Computed values

With LDA, we obtain for Na2MgZnAs2 (No. 115) a V/N of 20 Å³/atom. With r2SCAN, we obtain for WSi (No. 221) a V/N of 14 Å³/atom. With PBEsol, we obtain for 2H-silicon a V/N of 20 Å³/atom. Measurements on Si (Fd-3m) find a volume of 20.02 Å³/atom (300 K, diffraction). With PBEsol+D3, we obtain for gold(I) sulfide (No. 224) (ε_biax = +2% in the (001) plane) a V/N of 23 Å³/atom. When unstrained Au2S (Pn-3m) is measured, the volume is 21.09 Å³/atom (diffraction). Calculations on GaBAs2 (No. 115) (uniaxial strain ε = -3.6% along [110]) with LDA yield a V/N of 17 Å³/atom. Calculations on lead (No. 225) with LDA yield a V/N of 29 Å³/atom. In experiments on it, the volume is 30.33 Å³/atom (diffraction). Calculations on AlB2-type zirconium diboride (No. 191) with PBEsol yield a V/N of 10 Å³/atom. In the lab, it shows a volume of 10.18 Å³/atom (diffraction). Calculations on Al3BN2P2 (No. 115) (uniaxial strain ε = +2.4% along [001]) with MACE-MPA-0+D3(BJ) (machine-learned potential) yield a V/N of 13 Å³/atom. Calculations on BN (F-43m) (-3% biaxial strain in the (001) plane) with PBE+D3(BJ) yield a V/N of 6 Å³/atom. As measured, unstrained BN (F-43m) has a volume of 5.91 Å³/atom (diffraction). With PBE, we obtain for BaGe (Cmcm) a V/N of 34 Å³/atom. Experimentally, it has a volume of 32.45 Å³/atom (diffraction). With PBEsol, we obtain for GaAl2N3 (No. 119) a V/N of 11 Å³/atom. With PBE+D4, we obtain for ordered Rb0.75Na0.25Br (No. 221) a V/N of 39 Å³/atom.